DFT results

NbBiPb₂O₆ in Amm2 was studied in r2SCAN meta-GGA, where its unit cell dimension a equals 8.037 Å, its length of lattice vector b equals 6.402 Å, its c equals 6.606 Å, its density equals 7.937 g/cm3 and its avg. NN distance rNN equals 2.064 Å.
Co₃Pt₂Fe₃ in P4̄m2 (-0.5% biaxial strain in the (001) plane) was studied in DFT (PBE), where its unit cell dimension a equals 3.659 Å, its c equals 7.521 Å, its density equals 12.12 g/cm3, its avg. NN distance rNN equals 2.587 Å, its minimum first-shell distance around Pt equals 2.587 Å and its distance from platinum to the furthest atom in its first coordination sphere equals 2.651 Å.
When unstrained SiO2 (phase not stated) is measured, the density is 2.65 g/cm³ (crystalline). Within DFT (PBEsol), SiO₂ in Fddd (+3.6% uniaxial strain along [001]) is found to have a unit cell dimension a of 4.668 Å, a length of lattice vector b of 9.349 Å, a c of 15.33 Å, a density of 2.386 g/cm3, an avg. NN distance rNN of 1.619 Å and a minimum first-shell distance around O of 1.614 Å.
Experimentally, WSe2 (P63/mmc) at ambient pressure has a = 3.286 Å (synchrotron powder XRD) and a density of 9.2 g/cm³. Within PBE+D3(BJ), 2H-WSe₂ (at 3 GPa) is found to have a unit cell dimension a of 3.249 Å, a c of 12.43 Å, a density of 9.987 g/cm3, an avg. NN distance rNN of 2.525 Å, a minimum first-shell distance around W of 2.525 Å and a distance from tungsten to the furthest atom in its first coordination sphere of 2.525 Å.